Computed values

| Crystal | Space group | Case | Theory | Theoretical min. direct gap [eV] | measured |
|---|---|---|---|---|---|
| ZrTiO4 | Cmmm | - | HSE03 | 3.490 | ZrTiO4 (alloy, Pbcn): band gap = 3.65 eV (diffuse reflectance at room temperature) |
| LiI | Fm-3m | at 2 GPa | LDA | 4.759 | LiI (NaCl structure, Fm-3m) at ambient pressure: band gap = 6.1 eV |